Simulation summary

α-quartz GeO<sub>2</sub> (compare: structure) was studied in PBE against the same structure, where its E<sub>PBE</sub> − E<sub>PBE</sub>(lower structure in the trial's report) equals -4 meV atom⁻¹.
Within DFT-HSE06, beta-BiI (#12) is found to have a theoretical bandgap energy of 1.1 eV. In the lab, BiI (C2/m) shows a band gap of 0.09 eV (ARPES).
MnFe<sub>3</sub>B<sub>2</sub> (#42) was studied in DFT-r2SCAN, where its average volume per atom equals 9 Å3/atom.
Eu<sub>2</sub>O<sub>2</sub>(CO<sub>3</sub>) (#63) was studied in DFT-r2SCAN, where its largest atom-resolved magnetic moment equals 5.97 μ_B, its μ_0M_s equals 1.36 T and its energy gain of the FM state over the most stable alternative spin configuration equals 0.0 meV per magnetic atom.
Na<sub>2</sub>PdH<sub>3</sub> (#42) was studied in DFT-HSE06, where its ΔH<sub>f</sub> equals -0.3 eV atom⁻¹.
Zr6FeSb (P42/mnm) was studied in DFT-r2SCAN, where its ΔH<sub>f</sub> equals -0.2 eV atom⁻¹.
Ba<sub>4</sub>Cu<sub>2</sub>InVO<sub>10</sub> (#42) was studied in DFT-r2SCAN, where its average volume per atom equals 15 Å3/atom.
Within DFT-r2SCAN, Mn2F5 (C2/c) is found to have a net spin moment of 0.0 μ_B/atom.
LaOs<sub>2</sub>Al<sub>2</sub>B (#123) was studied in DFT-r2SCAN, where its theoretical density equals 9.58 g/cc, its energy above the convex hull of competing phases equals -32 meV atom⁻¹, its E<sub>coh</sub> equals 6.18 eV atom⁻¹ and its Fermi-level density of states equals 0.31 per eV per atom.
Ac<sub>3</sub>AgHfS<sub>7</sub> (#173) was studied in DFT-HSE06, where its theoretical minimum direct band gap equals 3.24 eV, its theoretical density equals 6.42 g/cc and its energy above the convex hull of competing phases equals 28 meV atom⁻¹.
Within r2SCAN+U, Li<sub>3</sub>Co<sub>2</sub>(PO<sub>4</sub>)(P<sub>2</sub>O<sub>7</sub>) (#1) is found to have a largest atom-resolved magnetic moment of 2.62 μ_B, a μ_0M_s of 0.00 T and an energy gain of the FM state over the most stable alternative spin configuration of -1 meV per magnetic atom.
Within DFT-r2SCAN, Hg (#213) is found to have a theoretical minimum direct band gap of 0.55 eV.
Ni21Ga2B6 (Fm-3m) was studied in DFT-r2SCAN, where its ΔH<sub>f</sub> equals -0.3 eV atom⁻¹.
Within rev-vdW-DF2, Ti<sub>2</sub>Br (#164) is found to have a theoretical density of 4.92 g/cc, an energy above the convex hull of competing phases of 156 meV atom⁻¹ and a Fermi-level density of states of 1.08 per eV per atom.
LiCuFeF6 (P42nm) was studied in r2SCAN+U, where its theoretical minimum direct band gap equals 1.00 eV.
Within vdW-DF-cx, SrAu<sub>2</sub>SnS<sub>4</sub> (#23) is found to have a ΔH<sub>f</sub> of -0.7 eV atom⁻¹.
Ca<sub>2</sub>YGe<sub>2</sub>Si<sub>2</sub> (#115) was studied in DFT-r2SCAN, where its theoretical density equals 3.97 g/cc, its energy above the convex hull of competing phases equals 59 meV atom⁻¹, its E<sub>coh</sub> equals 4.27 eV atom⁻¹ and its Fermi-level density of states equals 0.44 per eV per atom.
Within B3LYP, B1 CsF is found to have a theoretical minimum direct band gap of 7.64 eV and a theoretical density of 4.35 g/cc. When it is measured, the density is 4.6 g/cm³.
Within r2SCAN+U, Cs<sub>2</sub>MoTcCl<sub>9</sub> (#160) is found to have a theoretical minimum direct band gap of 1.53 eV.
MgNi<sub>3</sub>B<sub>2</sub> (#180) was studied in DFT-PBEsol, where its average volume per atom equals 10 Å3/atom.
Cs<sub>2</sub>PdBr<sub>2</sub>Cl<sub>3</sub> (#71) was studied in HSEsol, where its average volume per atom equals 35 Å3/atom.
RbPb<sub>2</sub>O<sub>4</sub> (#10) was studied in DFT-r2SCAN, where its net spin moment equals 0.0 μ_B/atom.
CsFeO<sub>3</sub> (#194) was studied in r2SCAN+U, where its theoretical density equals 4.62 g/cc and its energy above the convex hull of competing phases equals 105 meV atom⁻¹.
Within DFT-r2SCAN, Na2Pb(CO3)2 (R-3) is found to have a modulus of rigidity (G) of 23.6 GPa and a modulus of elasticity in tension of 62 GPa.
CuBrCl<sub>8</sub> (#1) was studied in DFT-PBE, where its net spin moment equals 0.0 μ_B/atom.
Within DFT-PBE, ScCuZn2 (Fm-3m) is found to have a net spin moment of 0.0 μ_B/atom.
RbMo3Se3 (#176) was studied in DFT-r2SCAN, where its ΔH<sub>f</sub> equals -0.9 eV atom⁻¹.
LuCo3Be2 (P6/mmm) was studied in DFT-r2SCAN, where its ΔH<sub>f</sub> equals -0.2 eV atom⁻¹.
Within DFT-r2SCAN, CaIr4Ga4 (Imm2) is found to have a net spin moment of 0.0 μ_B/atom.
K<sub>2</sub>NiO<sub>2</sub> (#139) was studied in r2SCAN+rVV10, where its theoretical density equals 2.92 g/cc, its energy above the convex hull of competing phases equals -18 meV atom⁻¹ and its E<sub>coh</sub> equals 3.84 eV atom⁻¹.
Within DFT-r2SCAN, Ta2CuBe3 (R-3m) is found to have a ΔH<sub>f</sub> of -0.2 eV atom⁻¹.
Within PET-MAD corrected by r2SCAN, by classical dynamics at 300 K, GaVO<sub>4</sub> (#227) (temperature: 1200) is found to have a linear CTE at 300 K (MD, DFT-corrected potential) of 2.0 ×10⁻⁶ K⁻¹.